DFT results

When a two-dimensional (2D) nanosheet of VCdI₄ is calculated with r2SCAN, the largest local magnetic moment (spin contribution) is 2.796 μB.
When Cl substituting for Se (site 2 of 4) in TaWSe2Te2 in P3m1 (1 in 12) is calculated with optB88-vdW (remark: doubtful: it includes the strain energy of another functional's geometry), the ΔE_sub is -0.85 eV.
When substitutional Mo on the Nb site (6-fold site) in Dion–Jacobson phase CsSr₂Nb₃O₁₀ (sublattice concentration 1/6) is calculated with LDA (remark: doubtful: it includes the strain energy of another functional's geometry), the ΔE_sub is 2.38 eV.
When substitutional Zr on the Mg site in Mg₂Si in No. 225 (sublattice concentration 1/32) is calculated with r2SCAN (remark: doubtful: the moment doesn't fit the electron count, so bands are partly filled on this k-mesh), the total spin moment per cell is 1.727 μB and the largest local magnetic moment (spin contribution) is 0.543 μB.
When neutral F in an interstitial position in V₂Te₉ in No. 15 (44-atom simulation cell, with respect to the elemental phases) is calculated with r2SCAN+D3(BJ) (remark: doubtful: the cells may be in different spin or electronic states, so their differences needn't come from the stated change), the E_f is -3.17 eV.
We ran PBEsol on substitutional Se on the Te site (4-fold site) in Sc₃Te₄ in No. 2 (sublattice concentration 1/20) and found that its DOS within ~0.4 eV of E_F is 0.462 states/eV per atom.
When substitutional Zn on the Al site in Pd₃Al in No. 127 (sublattice concentration 1/8) is calculated with r2SCAN, the ΔE_sub is 1.27 eV.
We ran r2SCAN on LaY₅Sb₄As₂ in No. 1 and found that its density is 5.814 g cm⁻³, its ⟨d_NN⟩ is 3.009 angstrom, its lattice parameter a is 7.507 angstrom, its cell length b is 7.531 angstrom, its c-axis length is 7.536 angstrom and its mean Sb–neighbor distance (6 nearest neighbors) is 3.108 angstrom.
We ran HSE12 on ordered Na₀.₅Li₀.₅VSe₀.₂₅S₁.₇₅ in No. 8 (remark: doubtful: it includes the strain energy of another functional's geometry) and found that its alloy formation enthalpy from the P3̄m1 parent compounds NaLiV₂S₄ and NaLiV₂Se₄ is 4.916 meV per atom.
When the (100) surface of LaNi9In2 in P4/mbm (4.1 Å film) is calculated with r2SCAN, the E_vac − E_F is 4.61 eV.
When the (010) W₂CoNi surface in No. 12 (4.2-Å-thick slab) is calculated with HSE06 (remark: doubtful), the E_vac − E_F is 3.92 eV.
We ran MACE-MPA-0 (machine-learned potential) on the (0001) Au₂AgZn₄ surface in No. 166 (13.8-Å-thick slab) and found that its E_surf is 0.71 J m-2.
We ran PBEsol on the (110) surface of Nb8Ir in I4/mmm (13.7 Å film) and found that its calculated VBM–CBM gap is 0.00 eV.
When GaP0.25As0.75 (alloy, F-43m) is measured, the band gap is 1.72 eV (film, photoluminescence). When ordered GaP₀.₂₅As₀.₇₅ in No. 38 is calculated with HSE03, the calculated largest spacing between adjacent energy levels near the Fermi level is 1.475 eV and the calculated energy separation between the highest filled and lowest empty states is 1.475 eV.
When the (101̄0) Mg₃La₃Au₂In surface in No. 189 (19.6-Å-thick slab) is calculated with HISS, the calculated VBM–CBM gap is 0.00 eV.
When neutral H in an interstitial position in RbEuAsS₃ in No. 14 (24-atom simulation cell) is calculated with PBEsol, the largest displacement of a host atom is 0.389 angstrom.
When Zr₂PdGa in No. 123 is calculated with PET-OMat-S (machine-learned potential), the cell volume per atom is 18.6 Å³/atom.
We ran PBEsol on Zr4Te3Se in Pm and found that its density is 7.529 g cm⁻³, its ⟨d_NN⟩ is 2.806 angstrom, its lattice parameter a is 6.816 angstrom, its cell length b is 3.679 angstrom, its c-axis length is 7.272 angstrom and its lattice angle β of the conventional cell is 90.39 deg.
When substitutional C on the N site in HfZrN in No. 156 (sublattice concentration 1/9) is calculated with r2SCAN, the ΔE_sub is 1.79 eV.
When substitutional Si on the As site (site 4 of 4) in ordered In₀.₈₇₅Ga₀.₁₂₅As in No. 3 (sublattice concentration 1/16) is calculated with PBEsol, the calculated energy separation between the highest filled and lowest empty states is 0.000 eV.
We ran r2SCAN on the (010) Ba₂AuN₂ surface in No. 15 (8.5-Å-thick slab) and found that its VBM depth below vacuum is 1.78 eV.
When ordered Zr₂Al₀.₇₅In₀.₂₅ in No. 44 is calculated with r2SCAN, the DOS within ~0.4 eV of E_F is 0.873 states/eV per atom, the G_VRH is 55.16 GPa, the Young's modulus (Voigt–Reuss–Hill average) is 141.1 GPa, the alloy formation enthalpy from the P63/mmc parent compounds Zr₂In and Zr₂Al is 3.413 meV per atom, the ν_VRH is 0.279 and the polycrystalline longitudinal elastic wave velocity v_l is 5.437 km s⁻¹.
When a neutral vacancy on the Pt sublattice (site 2 of 4) in Pt₂Cu in No. 2 (36-atom simulation cell) is calculated with r2SCAN+SOC, the DOS within ~0.4 eV of E_F is 0.796 states/eV per atom.
When ScZr₂Bi in No. 63 is calculated with HSE06, the DOS within ~0.2 eV of E_F is 0.747 states/eV per atom.
When InGa₂TeSe₂ in No. 8 is calculated with MACE-MPA-0+D3(BJ) (machine-learned potential), the cell volume per atom is 27.7 Å³/atom.
When the (101) scheelite LiLuF₄ surface (9.2-Å-thick slab) is calculated with r2SCAN+SOC, the VBM depth below vacuum is 7.75 eV.
We ran PBEsol on ordered ZnS₀.₂Te₀.₈ in No. 44 (remark: without LO-TO splitting) and found that its highest Γ-point phonon frequency is 297 1/cm.
When the (100) surface of FrAlPo2 in C2/c (11.2 Å film) is calculated with HSE06, the ⟨d_NN⟩ is 3.005 angstrom, the extent of the slab's atomic coordinates along the surface normal is 10.75 angstrom and the shortest interatomic contact is 2.691 angstrom.
We ran HSE12s on the (110) Sc₂RuCo surface in No. 225 (4.4-Å-thick slab) and found that its net magnetic moment μ is 0.40 μB/atom.
We ran vdW-DF2 on substitutional Al on the Cd site (site 3 of 6) in Cd₆ZnSTe₆ in No. 1 (sublattice concentration 1/12) and found that its calculated largest spacing between adjacent energy levels near the Fermi level is 0.394 eV and its calculated energy separation between the highest filled and lowest empty states is 0.000 eV.
We ran r2SCAN on the (10-10) surface of Sc6ZnTe2 in P-62m (13.3 Å film) and found that its ⟨d_NN⟩ is 2.866 angstrom, its extent of the slab's atomic coordinates along the surface normal is 11.39 angstrom and its shortest interatomic contact is 2.712 angstrom.
When a neutral Mo vacancy in Ta3W4Mo in R3 (32-atom cell, from the pure elements) is calculated with r2SCAN+rVV10, the E_f is 3.86 eV.